Simulation summary

Crystal & Space group & Case & experiment & Functional & Remark & Result \\
\hline
MnCoTe2S2 & Pm & +1.2% biaxial strain in the (001) plane & - & PET-OMat-S (machine-learned potential) & - & V/N 18.1 A^3/atom \\
SnO$_2$ & - & ultrathin sheet & - & HSEsol & - & theoretical smallest direct gap 5.052 eV \\
TiTaMo4 & P2/m & -1.5% biaxial strain in the (001) plane & - & r2SCAN meta-GGA & - & unit-cell edge length a 2.765 Å; cell parameter along the b axis 4.387 Å; length of lattice vector c 7.839 Å; density ρ 10.70 g/cc; average distance from each atom to its closest neighbor 2.698 Å; minimum first-shell distance around Ti 2.718 Å \\
Ni$_3$Pd & Fm$\bar{3}$m & - & - & MEAM (force field) & - & lowest zone-center optical phonon frequency (negative if imaginary) 212.7 cm-1 \\
Sc2BiSbSe4Te2 & - & sheet & - & DFT (PBEsol) & - & unit-cell edge length a 4.024 Å; cell parameter along the b axis 6.970 Å; average distance from each atom to its closest neighbor 2.793 Å; vertical distance between the top and bottom atoms 6.690 Å; minimum first-shell distance around Se 2.624 Å; maximum distance from Se to its first-shell neighbors 3.042 Å \\
cinnabar (HgS) & - & - & C33 = 50.92 GPa (cinnabar, single crystal), C44 = 21.4 GPa (α (cinnabar), single crystal, constant electric field), longitudinal speed of sound = 2.4 km/s (cinnabar), transverse speed of sound = 1.27 km/s (cinnabar); HgS (phase not stated): Debye temperature = 152 K (calorimetric, extrapolated to 0 K) & r2SCAN meta-GGA & - & second-order elastic constant C$_{33}$ 42.09 GPa; second-order elastic constant C$_{44}$ 15.08 GPa; Poisson's ratio (Voigt–Reuss–Hill average) 0.237; isotropic aggregate V$_P$ 2.071 km/s; polycrystalline transverse sound velocity 1.216 km/s; Debye temperature Θ$_D$ from the average sound velocity 136.4 K \\
CeNi$_4$Cd & F$\bar{4}$3m & ε_[001] = +0.75%, uniaxial & - & DFT (PBE) & - & energy relative to the unstrained structure 0.256 meV per atom; uniaxial stress (tension positive) 0.771 GPa \\
Hf$_2$Zr$_2$S$_3$Se$_5$ & - & ultrathin sheet & - & DFT (PBEsol) & - & average distance from each atom to its closest neighbor 2.595 Å; vertical distance between the top and bottom atoms 3.291 Å; unit-cell edge length a 3.683 Å; cell parameter along the b axis 12.74 Å; average Zr-site bond length (6 nearest neighbors) 2.654 Å \\
Ge$_5$Si$_3$ & P3m1 & (0001) biaxial strain, ε$_∥$ = +3%, ε$_⊥$ = 0 & - & AM05 & - & energy relative to the unstrained structure 22.54 meV per atom; average of the two in-plane principal stresses (tension taken as positive) 5.093 GPa \\
Sn$_2$SiC & Cm & - & - & WC & doubtful: it includes the strain energy of another functional's geometry & ΔE$_f$ 0.54 eV per atom \\
B2 ZrCo & Pm$\bar{3}$m & - & - & DFT-LDA & - & total magnetic moment per atom 0.09 μ_B/atom \\
tetragonal BeZnSnGeP₄ & #82 & sheared by +2.25% between the [001] and [110] axes & - & DFT (PBEsol) & - & electron effective mass m* 0.47 m₀ \\
WMoN2 & P-6m2 & P-6m2 order with 6% unlike pairs & - & vdW-DF-cx & doubtful: it includes the strain energy of another functional's geometry & energy relative to the P$\bar{6}$m2 ordering with 12% unlike pairs 1.870 meV per atom \\
HgZnS$_2$ & R3m & biaxially strained by +2% in the (0001) plane & - & DFT (PBE) & without LO-TO splitting & ω$_{max}$(Γ) 301 cm-1 \\
MnFe$_2$Ge & R$\bar{3}$m & biaxially strained by -1.5% in the (0001) plane & - & DFT (PBE) & doubtful & strain component in the direction normal to (0001) 0.919 % \\
Cr$_2$I$_2$ClBr$_3$ & - & ultrathin sheet & - & r2SCAN meta-GGA & doubtful & electron affinity χ 5.02 eV \\
ScNbO$_4$ & P$\bar{4}$m2 & at a pressure of 16 GPa & ScNbO4 (monoclinic wolframite-type, P2/c) at ambient pressure: band gap = 4.8 eV (powder, UV-vis diffuse reflectance) & GW (G₀W₀@LDA) & - & theoretical band gap 3.07 eV \\
GeSSe & P3m1 & ε_[1$\bar{1}$00] = +1%, uniaxial & - & r²SCAN+rVV10 & - & V/N 21.5 A^3/atom \\
HfZrCN & P-6m2 & -3% biaxial strain in the (0001) plane, other dimensions held & - & MACE-MPA-0 (machine-learned potential) & - & energy relative to the unstrained structure 45.17 meV per atom; average of the two in-plane principal stresses (tension taken as positive) -20.38 GPa \\
rock-salt SnS & Fm-3m & - & SnS (Pnma): longitudinal speed of sound = 3.715 km/s (ultrasonic pulse echo), transverse speed of sound = 1701 m/s (ultrasonic pulse echo); SnS (phase not stated): Debye temperature = 270 K (80 K) & CHGNet 0.3.0 (machine-learned potential) & - & isotropic aggregate V$_P$ 3.086 km/s; polycrystalline transverse sound velocity 1.046 km/s; Debye temperature Θ$_D$ from the average sound velocity 121.0 K \\
Mn$_5$FeSn$_2$ & Amm2 & at a pressure of 5 GPa & - & r2SCAN meta-GGA & - & total magnetic moment per atom 1.66 μ_B/atom \\
Ge$_2$ZrTiO$_6$ & P4mm & - & - & DFT-LDA & - & theoretical smallest direct gap 2.576 eV \\
YGa$_2$AlN$_4$ & P$\bar{4}$2m & - & - & DFT (PBE) & - & density ρ 4.970 g/cc; average distance from each atom to its closest neighbor 1.990 Å; unit-cell edge length a 4.734 Å; length of lattice vector c 4.642 Å; average Y-site bond length (4 nearest neighbors) 2.194 Å \\
TiGe & F$\bar{4}$3m & - & - & MACE-MPA-0 (machine-learned potential) & - & V/N 25.8 A^3/atom \\
Ti$_3$VO$_8$ & P$\bar{4}$m2 & at a pressure of 2.5 GPa & - & DFT (PBE) & - & (V − V$_0$)/V$_0$ -1.442 % \\
GeSe & - & sheet & - & DFT (PBEsol) & - & VBM depth below vacuum 4.27 eV \\
Ta$_3$VSe$_{10}$ & Amm2 & - & - & AM05 & - & ΔE$_f$ -0.29 eV per atom \\
TaNbO$_5$ & Pm & biaxially strained by -1.6% in the (001) plane & - & PET-OMAD-S (machine-learned potential) & - & V/N 13.5 A^3/atom \\
CdHgBr$_4$ & P$\bar{4}$m2 & - & - & PBE+D3(BJ) & without LO-TO splitting & ω$_{max}$(Γ) 189 cm-1 \\
Ca$_2$LaTaN$_4$ & I$\bar{4}$m2 & at a pressure of 6 GPa & - & PET-OMat-S (machine-learned potential) & - & V/N 14.0 A^3/atom \\
B20 CoSi & - & - & - & r²SCAN+rVV10 & - & V/N 10.5 A^3/atom \\
W$_2$NbCrN$_4$ & P3m1 & biaxially strained by -1% in the (0001) plane & - & PET-OMat-S (machine-learned potential) & - & energy relative to the unstrained structure 4.202 meV per atom; average of the two in-plane principal stresses (tension taken as positive) -6.782 GPa \\